First-principles data

Mg5ZnO6 in P-3m1; PBEsol; theoretical direct gap Eg,dir 3.707 eV
Tl4V2O7 (thallium pyrovanadate) in P-3m1; PBE+U; formation energy -1.83 eV atom⁻¹
cadmium tin oxide (CdSnO2) in P4/nmm; PBE+D3(BJ); ρ_calc 6.745 g/cc; average nearest-neighbor distance 2.232 angstrom; a 4.043 angstrom; c-axis lattice parameter 7.927 angstrom; average of the 4 shortest interatomic distances from the Cd site 2.213 angstrom
CdZnTe2 in P3m1; rev-vdW-DF2; theoretical energy band gap 0.46 eV
Au3In3N2Sb2 in P4mm, at 1 GPa; RPBE; V/N 21.9 Å³ per atom
In2AlPAs2 in Imm2, applied [010]–[001] shear of +1.5%; optB86b-vdW; effective mass of electrons 0.05 m0
rubidium lithium antimonide (RbLi2Sb) in Fm-3m; MACE-MPA-0 (machine-learned potential); V/N 25.0 Å³ per atom
HfSn2S5Se, two-dimensional (2D) nanosheet, isotropic in-plane strain of -2.4%; PBE; valence band maximum below the vacuum level 5.88 eV
LaMn6Ge4P2 in Cmcm; PBE; formation energy -0.25 eV atom⁻¹
Ca3Zn2CdS3Se3 in P31m; RPBE; effective mass of electrons 0.17 m0
Pb2SnTiO6 in Amm2; HSE06 (remark: doubtful: the step to a band edge, which was taken from another method's bands, may not hold here); theoretical direct gap Eg,dir 3.207 eV
Fe4Ni intermetallic in R-3m; PBE; V/N 11.6 Å³ per atom
manganese nickel copper antimonide (Mn2NiCuSb2) in R3m; SCAN; magnetization M 1.50 μB/atom
ordered Ge0.75Sn0.25Te in P4/mmm; r²SCAN; V/N 28.1 Å³ per atom
zinc-blende InP in F-43m, -2% biaxial strain in the (001) plane; HSE06@PBE; theoretical energy band gap 1.12 eV; vs observed: unstrained InP (cubic (-43m), F-43m): band gap = 1.35 eV
3C-silicon carbide in F-43m, under biaxial strain of +1.5% in the (110) plane; EDIP (force field); strain-induced change in total energy 7.095 meV/atom; average in-plane stress (tensile positive) 7.194 GPa
wurtzite gallium phosphide; r²SCAN (remark: doubtful: it includes the strain energy of another functional's geometry); formation energy -0.51 eV atom⁻¹; vs observed: GaP (F-43m): formation enthalpy = -103 kJ/mol (from red phosphorus, at 298 K, by solution calorimetry in liquid tin)
Na4RuIrO6 in C2; PBEsol; theoretical energy band gap 0.18 eV
tantalum niobium molybdenum phosphide (TaNbMoP3) in P3m1, under biaxial strain of -1% in the (0001) plane; PBEsol; average DOS within approximately ±0.2 eV of the Fermi level 0.385 states/eV per atom; strain-induced change in total energy 3.207 meV/atom; average in-plane stress (tensile positive) -3.171 GPa
CdI2-type platinum diselenide, under biaxial strain of +1.6% in the (0001) plane; optB88-vdW (remark: doubtful: it relaxed to a cell whose proportions differ from the given one's by over 8%); V/N 22.1 Å³ per atom; vs observed: unstrained PtSe2 (P-3m1): volume = 20.18 Å³/atom (diffraction)
PtCu5 intermetallic in C2/m; MACE-MPA-0 (machine-learned potential); V/N 12.7 Å³ per atom
NiAl2 intermetallic in P-3m1, under biaxial strain of +0.5% in the (0001) plane; MEAM (force field); lowest zone-center optical phonon frequency (negative if imaginary) 207.8 cm^-1
orthorhombic silicon diselenide in Ibam, under biaxial strain of -0.5% in the (100) plane; LDA; effective mass of electrons 0.53 m0
Ga3PAs2 in Cm, +1% uniaxial strain along [010]; HSE06@PBE; theoretical direct gap Eg,dir 1.269 eV
cubic perovskite sodium tantalate, uniaxial strain ε = +1.5% along [001]; GW (G0W0@PBE); theoretical energy band gap 3.35 eV; vs observed: unstrained NaTaO3 (orthorhombic, Pnma): band gap = 4.1 eV (direct)
potassium cobalt palladium fluoride (K2CoPdF6) in P4/mmm, at the lattice parameters of K2CoNiF6; WC (remark: doubtful: a missing or small moment may come from starting with too little spin, or none); magnetization M 0.25 μB/atom
chloromagnesite (magnesium chloride), under biaxial strain of +2% in the (0001) plane; GW (G0W0@PBE); theoretical energy band gap 7.85 eV; vs observed: unstrained MgCl2 (R-3m): band gap = 9.2 eV
InBSb2 in P-4m2, under biaxial strain of -1% in the (001) plane; PBE; lowest zone-center optical phonon frequency (negative if imaginary) 40.40 cm^-1
ZnHg2STe2 in P3m1; PBEsol; V/N 29.1 Å³ per atom
cubic SrZrO3 in Pm-3m, at 5 GPa; rigid-ion Morse (force field); V/N 14.0 Å³ per atom; vs observed: SrZrO3 (Pnma) at ambient pressure: volume = 13.79 Å³/atom (diffraction)
SiWO5 in Pm, under biaxial strain of +1.5% in the (001) plane; MACE-MPA-0 (machine-learned potential); strain-induced change in total energy 1.533 meV/atom; average in-plane stress (tensile positive) 1.107 GPa
copper zinc oxide (Cu3ZnO4) in Pmm2; vdW-DF-cx; theoretical energy band gap 0.00 eV